Li2TaNbO6 in #148, at p = 6 GPa / GGA-PBE / cell parameter a: 5.135 angstrom / unit cell dimension c: 13.72 angstrom / mass density: 6.102 g/cc / mean NN distance: 1.958 angstrom / min. Li–1NN distance: 1.951 angstrom / maximum first-shell bond length around lithium: 1.951 angstrom
RuNiGe2 in #4 / GGA-PBE / cell parameter a: 4.755 angstrom / b lattice parameter: 4.831 angstrom / unit cell dimension c: 4.811 angstrom / mass density: 9.168 g/cc / mean NN distance: 2.445 angstrom / interaxial angle β in the conventional cell: 90.14 degrees
Rb2AuInBr6 in #225 / GGA-PBE / cell parameter a: 11.10 angstrom / mass density: 4.671 g/cc / mean NN distance: 3.003 angstrom
MnVAsP in #156, at p = 4.5 GPa / GGA-PBEsol / cell parameter a: 3.149 angstrom / unit cell dimension c: 6.109 angstrom / mass density: 6.701 g/cc / mean NN distance: 2.328 angstrom / min. V–1NN distance: 2.369 angstrom / maximum first-shell bond length around vanadium: 2.465 angstrom
CoNi2Si6 in #139 / GGA-PBEsol / cell parameter a: 3.785 angstrom / unit cell dimension c: 15.99 angstrom / mass density: 5.000 g/cc / mean NN distance: 2.302 angstrom / min. Co–1NN distance: 2.298 angstrom / maximum first-shell bond length around cobalt: 2.298 angstrom
SrCaW2O8 in I-4, at 15 GPa / r²SCAN / cell parameter a: 5.142 angstrom / unit cell dimension c: 10.93 angstrom / mass density: 7.166 g/cc / mean NN distance: 1.878 angstrom / mean distance between the strontium site and the 8 closest atoms: 2.420 angstrom
BiScO3 in #161 / GGA-PBE / cell parameter a: 5.783 angstrom / unit cell dimension c: 14.62 angstrom / mass density: 7.103 g/cc / mean NN distance: 2.120 angstrom / min. NN distance for Bi: 2.312 angstrom
PtPdGeSi in #26, uniaxial strain ε = +0.8% along [001] / r²SCAN / cell parameter a: 3.581 angstrom / b lattice parameter: 6.123 angstrom / unit cell dimension c: 5.713 angstrom / mass density: 10.66 g/cc / mean NN distance: 2.464 angstrom / min. Pt–1NN distance: 2.485 angstrom
Y2Sc3N5 in #166, uniaxial strain ε = -1% along [0001] / GGA-PBEsol / cell parameter a: 3.282 angstrom / unit cell dimension c: 39.69 angstrom / mass density: 5.150 g/cc / mean NN distance: 2.293 angstrom / min. N–1NN distance: 2.273 angstrom / maximum first-shell bond length around nitrogen: 2.367 angstrom
SnSi2CGe2 in #156 / GGA-PBE / cell parameter a: 3.784 angstrom / unit cell dimension c: 9.725 angstrom / mass density: 4.574 g/cc / mean NN distance: 2.296 angstrom
rocksalt ScN in #225 / GGA-PBEsol / cell parameter a: 4.465 angstrom / mass density: 4.401 g/cc / mean NN distance: 2.232 angstrom / min. N–1NN distance: 2.232 angstrom / maximum first-shell bond length around nitrogen: 2.232 angstrom [measured: a = 4.498 Å (powder X-ray diffraction), density = 4.21 g/cm³ (B1)]
MnBiTe3 in #12 / rev-vdW-DF2 / cell parameter a: 7.328 angstrom / b lattice parameter: 12.52 angstrom / unit cell dimension c: 6.830 angstrom / mass density: 7.179 g/cc / mean NN distance: 2.759 angstrom / interaxial angle β in the conventional cell: 107.3 degrees
PtPdTe4 in #10 / rev-vdW-DF2 / cell parameter a: 5.205 angstrom / b lattice parameter: 4.072 angstrom / unit cell dimension c: 7.056 angstrom / mass density: 9.015 g/cc / mean NN distance: 2.714 angstrom / interaxial angle β in the conventional cell: 90.25 degrees
GaAlSb2 in Pm, +1.6% uniaxial strain along [010] / GGA-PBEsol / cell parameter a: 7.467 angstrom / b lattice parameter: 4.426 angstrom / unit cell dimension c: 10.59 angstrom / mass density: 4.843 g/cc / mean NN distance: 2.654 angstrom / min. Ga–1NN distance: 2.644 angstrom
Li2Ag4ZnPb in #166 / GGA-PBE / cell parameter a: 4.625 angstrom / unit cell dimension c: 23.28 angstrom / mass density: 8.293 g/cc / mean NN distance: 2.734 angstrom / min. Zn–1NN distance: 2.639 angstrom / maximum first-shell bond length around zinc: 2.785 angstrom
ScAl3O6 in R3, +2.4% uniaxial strain along [0001] / GGA-PBEsol / cell parameter a: 4.895 angstrom / unit cell dimension c: 13.54 angstrom / mass density: 3.934 g/cc / mean NN distance: 1.891 angstrom / min. Al–1NN distance: 1.866 angstrom / maximum first-shell bond length around aluminum: 2.025 angstrom
GeBi2Sb2Te7 in #164 / rev-vdW-DF2 / cell parameter a: 4.346 angstrom / unit cell dimension c: 23.82 angstrom / mass density: 6.935 g/cc / mean NN distance: 3.060 angstrom / min. Sb–1NN distance: 3.031 angstrom / maximum first-shell bond length around antimony: 3.199 angstrom
Nb3IrNi2 in #51 / GGA-PBE / cell parameter a: 13.41 angstrom / b lattice parameter: 2.824 angstrom / unit cell dimension c: 4.785 angstrom
ordered In0.5Ga0.5P in #31 / GGA-PBEsol / cell parameter a: 3.988 angstrom / b lattice parameter: 8.019 angstrom / unit cell dimension c: 5.651 angstrom / mass density: 4.530 g/cc / mean NN distance: 2.396 angstrom
YSc2Al2N5 in #160, at p = 1.5 GPa / GGA-PBE / cell parameter a: 3.141 angstrom / unit cell dimension c: 38.09 angstrom / mass density: 4.636 g/cc / mean NN distance: 2.184 angstrom / min. Al–1NN distance: 2.127 angstrom / maximum first-shell bond length around aluminum: 2.139 angstrom
Ba3B2As4 in #19, at p = 8 GPa / GGA-PBEsol (remark: doubtful) / cell parameter a: 4.241 angstrom
Zr2GeSiO8 in #82 / GGA-PBEsol / cell parameter a: 4.805 angstrom / unit cell dimension c: 10.50 angstrom / mass density: 5.631 g/cc / mean NN distance: 1.790 angstrom
MnHfO2Br2 in #25, uniaxial strain ε = +3.6% along [010] / rev-vdW-DF2 / cell parameter a: 3.547 angstrom / b lattice parameter: 4.109 angstrom / unit cell dimension c: 8.473 angstrom / mass density: 5.718 g/cc / mean NN distance: 2.276 angstrom / min. Mn–1NN distance: 2.213 angstrom
TiGeO4 in P-421m, -2.25% biaxial strain in the (001) plane / r²SCAN / cell parameter a: 4.395 angstrom / unit cell dimension c: 5.984 angstrom / mass density: 5.302 g/cc / mean NN distance: 1.886 angstrom / min. Ti–1NN distance: 1.916 angstrom / maximum first-shell bond length around titanium: 1.964 angstrom